- FePt8, (100) thin film, slab thickness ca. 8 Å, Miller indices {110} referred to the underlying cubic lattice: PBEsol+DMFT calculated band gap 0.00 eV
- (110)-oriented BaPdZnSb2 surface (P4/nmm, tetragonal), 9.5-Å-thick slab: hybrid DFT (HSE06) calculated band gap 0.00 eV
- (010)-oriented La6GeSe5 surface (C2/m, monoclinic), 12.8-Å-thick slab: HISS calculated band gap 0.00 eV
- niobium metal, (001) thin film, approx. thickness 14 Å, Ta instead of the outermost Nb: hybrid DFT (HSE06) calculated band gap 0.00 eV
- Ba2CaB2S6 (C2/m, monoclinic): hybrid DFT (HSE06) calculated band gap 3.15 eV
- (11-20)-oriented CsSnSb surface (P63mc, hexagonal), 9.0-Å-thick slab: hybrid DFT (HSE06) calculated band gap 0.96 eV
- Heusler Zr2TiAl: DFT (PBEsol) calculated band gap 0.00 eV
- (110)-oriented Ti4CuGa5 surface (P4/m, tetragonal), 13.1-Å-thick slab: optB88-vdW calculated band gap 0.00 eV
- MgPd5Ag4 (P4/mmm), (101) surface, 12.3 Å film: HISS calculated band gap 0.00 eV
- (010)-oriented strontium iodide surface (Pbca, orthorhombic), 22.7-Å-thick slab: DFT (r2SCAN) calculated band gap 4.26 eV
- Sc2PdCu2, (110) thin film, thickness: approx. 12 Å, indexing: ordered cell, substitution: Ag for outermost Cu: HSE12 calculated band gap 0.00 eV
- Na2HgGeS4 (Fmm2, orthorhombic): DFT (r2SCAN) calculated band gap 1.55 eV
- (100)-oriented NaH3ZnO3 surface (P42bc, tetragonal), 10.7-Å-thick slab: hybrid DFT (HSE06) calculated band gap 4.37 eV
- Sr3NiAg (C2/m): SCAN+rVV10 calculated band gap 0.00 eV
- In2SnS (I-42d, tetragonal): r²SCAN+D3(BJ)-ATM (remark: doubtful: so small a gap may close between the k-points) calculated band gap 0.03 eV
- vanadium(III) chloride (C2/m, monoclinic), two-dimensional crystal, number of layers: 1: rVV10 calculated band gap 0.00 eV [observed: VCl3 (R-3): band gap 2.08 eV (film, 1 layer, 4.3 K, scanning tunnelling spectroscopy)]
- Ca2Mg3Ag (P63/mmc, hexagonal): hybrid DFT (HSE06) calculated band gap 0.00 eV
- (101)-oriented Ca2LaAu2 surface (P4/mbm, tetragonal), 7.6-Å-thick slab: HISS calculated band gap 0.00 eV
- (10-11)-oriented ζ-V4C3 surface, 12.5-Å-thick slab: hybrid DFT (HSE06) calculated band gap 0.00 eV
- (110)-oriented Sr2Mn2SnO8 surface (C2/m, monoclinic), 15.5-Å-thick slab: HISS calculated band gap 3.62 eV
- sodium hexachloropalladate (R-3, rhombohedral), two-dimensional crystal, thickness of 4 layers: TASK calculated band gap 2.14 eV
- ordered Ga0.25In0.75Sb0.625P0.125As0.25 (Cm, monoclinic): DFT (r2SCAN) calculated band gap 0.00 eV
- Y2IrIn (P4/mmm, tetragonal): hybrid DFT (HSE06) calculated band gap 0.00 eV
- Zr2Nb2BiSb (Cmcm, orthorhombic): r²SCAN+SOC calculated band gap 0.00 eV
- ordered In0.25Ga0.75P0.25As0.75 (R3m, rhombohedral): hybrid DFT (HSE06) calculated band gap 0.81 eV
- infinite-layer barium cuprate: hybrid DFT (HSE06) calculated band gap 0.00 eV
- (100)-oriented TiTaW4 surface (Cmmm, orthorhombic), 6.7-Å-thick slab: DFT (r2SCAN) calculated band gap 0.00 eV
- GaPbIO6 (P312, trigonal): hybrid DFT (HSE06) calculated band gap 3.37 eV
- Mg2CuNiGe2, (010) thin film, approximately 12 Å in thickness, {001}-oriented in the parent tetragonal frame, indium in place of the outermost magnesium: hybrid DFT (HSE06) calculated band gap 0.00 eV
- NbPtS2Se2 (Pm, monoclinic), two-dimensional crystal, number of layers: 1: HSE06+D3(BJ) calculated band gap 0.00 eV
- (100)-oriented ScPd7As2 surface (I4/mmm, tetragonal), 8.0-Å-thick slab: HISS calculated band gap 0.00 eV
- Cd3HgBeSTe4 (Pm, monoclinic): hybrid DFT (HSE06) calculated band gap 1.07 eV